CeB2O4Cl (P-1): theory against experiment

Volume: calculated: HSE06+D3 13.05 Å³/atom; r²SCAN+U 13.36 Å³/atom | expt.: 13.26 Å³/atom (diffraction)